Li4Co5SnO12 [C2/m] by r²SCAN+U => Co–O nearest-neighbor distance 1.87 Å, Sn–O nearest-neighbor distance 2.05 Å, Li–O nearest-neighbor distance 2.12 Å
perovskite GdO3Ti by r²SCAN+U => elastic modulus c11 278 GPa, elastic modulus c12 152 GPa, elastic modulus c13 160 GPa, elastic modulus c22 278 GPa, elastic modulus c23 115 GPa, elastic modulus c33 283 GPa
CuCd2GaS4 [Cm] by r2SCAN => elastic modulus c44 22.0 GPa, elastic modulus c55 27.5 GPa, elastic modulus c66 19.0 GPa, elastic modulus c15 16.1 GPa, elastic modulus c25 -0.3 GPa, elastic modulus c35 2.3 GPa
Hf2SnSb3 (hafnium tin antimonide) [P-4m2] by r2SCAN => elastic modulus c11 149 GPa, elastic modulus c12 82.3 GPa, elastic modulus c13 45.6 GPa, elastic modulus c33 198 GPa, elastic modulus c44 28.2 GPa, elastic modulus c66 89.0 GPa
PtCuSi (platinum copper silicide) [F-43m] by r2SCAN => 5d orbital population per Pt atom (occupied states) 9.0, Pt 5d-band center vs. E_F (occupied states) -4.42 eV, 3d orbital population per Cu atom (occupied states) 9.7, Cu 3d-band center vs. E_F (occupied states) -3.63 eV, 3p orbital population per Si atom (occupied states) 3.1, Si 3p-band center vs. E_F (occupied states) -4.89 eV
FrKPo4 [P4/mmm] by r²SCAN+rVV10 => optical dielectric constant (real part, 633 nm) -7.8, imaginary dielectric function ε_2(633 nm) 0.70
Sr2PtGa3 [Pmm2] by r2SCAN => optical dielectric constant (real part, 633 nm) -6.1, imaginary dielectric function ε_2(633 nm) 12
KHfSe2F [P21/m] by r²SCAN+rVV10 => ⟨V_Bader⟩(K) 20.5 Å³, ⟨V_Bader⟩(Hf) 12.6 Å³, ⟨V_Bader⟩(Se) 36.6 Å³, ⟨V_Bader⟩(F) 16.1 Å³
CaY6Se8 (calcium yttrium selenide) [Fm-3m] by r²SCAN+rVV10 => ⟨V_Bader⟩(Ca) 13.0 Å³, ⟨V_Bader⟩(Y) 15.8 Å³, ⟨V_Bader⟩(Se) 33.5 Å³
intermetallic BaSr2Al2Sn2 [Immm] by r2SCAN => fraction of daylight transmitted by a 10-nm-thick film 27 %, width of the hyperbolic region 0.27 eV, average imaginary part of the interband relative permittivity (800–2500 nm) 7.9
barium aluminum sulfide [I422] by r²SCAN+rVV10 => computed VBM–CBM gap 4.09 eV; vs experiment: BaAl2S4 (cubic, Pa-3): band gap 4.1 eV
gamma-manganese monoselenide by r2SCAN => dE_g/dP -37.3 meV/GPa, computed V(dE_g/dV) 1.94 eV, computed dE_g^dir/d ln V 1.81 eV, normalized volume derivative of the magnetic moment, (V/M)(dM/dV) 0.20, bulk modulus of elasticity 52.1 GPa
CsMgVCl6 (cesium magnesium vanadium chloride) [C2] by r²SCAN+U+rVV10 => 5p orbital population per Cs atom (occupied states) 6.0, band center ε_5p − E_VBM of occupied Cs states -6.81 eV, 3d orbital population per V atom (occupied states) 3.4, band center ε_3d − E_VBM of occupied V states -1.78 eV, 3p orbital population per Cl atom (occupied states) 5.6, band center ε_3p − E_VBM of occupied Cl states -2.29 eV
intermetallic Sm2Pd2Pb [P4/mbm] by r2SCAN => Im ε_inter at ħω = 3 eV 16, Im ε_inter at ħω = 5 eV 6.9
LaCuAu2 [C2/c] by r2SCAN => L* value 75, a* value 2, b* coordinate in CIELAB colour space 5, CIELAB chroma C* 5
LaCuSn [F-43m] by r2SCAN => 5s orbital population per Sn atom (occupied states) 1.4, Sn 5s-band center vs. E_F (occupied states) -7.13 eV, 5p orbital population per Sn atom (occupied states) 3.1, Sn 5p-band center vs. E_F (occupied states) -1.80 eV
Ag2BaMnO8V2 [P-3] by r²SCAN+U => energy above the convex hull 8 meV atom⁻¹, ρ 5.43 g/cm3
Be3ILi4O12P3 [P-43n] by r2SCAN => computed direct band gap with SOC 5.85 eV
intermetallic Mg8PdZn2 [C2/m] by r2SCAN => 4d orbital population per Pd atom (occupied states) 9.7, Pd 4d-band center vs. E_F (occupied states) -3.34 eV, 3d orbital population per Zn atom (occupied states) 10, Zn 3d-band center vs. E_F (occupied states) -7.55 eV
BaSrW2O8 (barium strontium tungsten oxide) [I-4m2] by r2SCAN => m_h* (ab plane) 3.4 m_0, effective mass of holes in the c direction 4.9 m_0
intermetallic Mg4Pd [I41/a] by r2SCAN => DOS(E_F) 0.31 per eV per atom
intermetallic VMn6Ga3 [P21/m] by r2SCAN => mean atomic volume 14.4 Å^3/atom
intermetallic MnRuPtZn [F-43m] by r2SCAN => plasma frequency 3.40 eV, rms Fermi velocity ⟨v_F²⟩^(1/2) 3.33 ×10⁵ m/s, resistivity–mean free path product (ρλ) 15.2 ×10⁻¹⁶ Ω m²
indium manganite [P21/m] by r²SCAN+U => Mn–O nearest-neighbor distance 1.85 Å, In–O nearest-neighbor distance 2.15 Å
La2CrC2 (lanthanum chromium carbide) [C2/m] by r2SCAN => magnetization M 0.00 μB/atom
CdZnSe2 (cadmium zinc selenide) [P3m1] by HSE06 => computed VBM–CBM gap 1.76 eV; vs experiment: CdZnSe2 (alloy, F-43m): band gap 2.1 eV (experimental value quoted from Adachi's 2009 compilation)
Ti2FeCoSb2 (titanium iron cobalt antimonide) [P-4m2] by r2SCAN => DOS(E_F) 0.33 per eV per atom
intermetallic ZnIn8Sn2 [C2/m] by r2SCAN (remark: elastically unstable) => elastic modulus c11 69.8 GPa, elastic modulus c12 32.7 GPa, elastic modulus c13 32.4 GPa, elastic modulus c22 53.4 GPa, elastic modulus c23 30.3 GPa, elastic modulus c33 74.7 GPa
BaAgSb [P-6m2] by r²SCAN+rVV10 shifted to the HSE06 gap => index of refraction at 589 nm for light polarized perpendicular to the c-axis 5.58, RI at 589 nm (along c) 4.20
La2NiPdSi4 (lanthanum nickel palladium silicide) [Amm2] by r2SCAN => mean atomic volume 18.8 Å^3/atom
Bi3In5O12 (bismuth indium oxide) [Ia-3d] by r2SCAN => energy above the convex hull 118 meV atom⁻¹, E_coh per atom 4.17 eV/atom, ρ 7.97 g/cm3, formation energy per atom including spin-orbit coupling -1.441 eV/atom
CaTa4Se8 [R-3m] by r2SCAN => spectral position of the reflectivity minimum 480 nm, dip reflectance 17 %